Calculated properties

Ti4InAlO2 in P-6m2, +1.6% biaxial strain in the (10-10) plane, other dimensions held / optB88-vdW / calculated energy gap: 0.0 eV
Pb2SnTiO6 in P4/mmm / GGA-PBEsol / calculated energy gap: 1.8 eV
OsNa2O4 in No. 189, -3.6% biaxial strain in the (0001) plane / HSE06@PBE / calculated energy gap: 1.7 eV
Ga2Se3 in R-3c, at 2 GPa / r²SCAN / calculated energy gap: 0.0 eV; vs lab value: Ga2Se3 (β, Cc) at ambient pressure: band gap 1.98 eV (300 K, electrical)
WTaN2 in No. 25, Pmm2 order with 17% unlike pairs / r²SCAN / calculated energy gap: 0.0 eV
rutile germanium dioxide in No. 136, +0.75% uniaxial strain along [110] / HSE06+D3(BJ) / calculated energy gap: 3.0 eV; vs lab value: unstrained GeO2 (rutile, P42/mnm): band gap 4.68 eV (10 K, optical absorption)
ordered PbZr0.5Ti0.5O3 in No. 99 / r²SCAN / calculated energy gap: 2.0 eV
Sr2PbTiO6 in I4/m / HSE / calculated energy gap: 3.1 eV
ordered Mg0.5Zn0.5O in No. 115, at 4 GPa / GW (G0W0 from PBE) / calculated energy gap: 3.9 eV; vs lab value: Mg0.5Zn0.5O (alloy, P63mc): band gap 4.5 eV (film)
Ge2N2O in No. 9 / WC / calculated energy gap: 2.5 eV
tetragonal hafnium oxide / HSE / calculated energy gap: 6.3 eV; vs lab value: HfO2 (phase not stated): band gap 5.6 eV (approximate, gate dielectric)
Sn3S4Se2, sheet, +1.5% uniaxial strain in its plane, at right angles to a shortest lattice vector / HSE06@PBE / calculated energy gap: 1.6 eV
Hf5S2Se8 in P-3m1 / HSE06@PBE / calculated energy gap: 1.0 eV; vs lab value: HfS0.4Se1.6 (alloy, CdI2-type layered hexagonal, P-3m1): band gap 1.35 eV (300 K, optical absorption)
ordered Sn0.5Ge0.25Si0.25O2 in No. 47 / HSE06@PBE / calculated energy gap: 2.7 eV
wurtzite aluminum nitride, +1.5% uniaxial strain along [11-20] / HSE06@PBE / calculated energy gap: 5.4 eV; vs lab value: unstrained AlN (wurtzite, P63mc): band gap 6.1 eV (0 K)
A-type Y2O3 in P-3m1 / GGA-PBEsol / calculated energy gap: 4.1 eV; vs lab value: Y2O3 (Ia-3): band gap 5.6 eV (approximate value)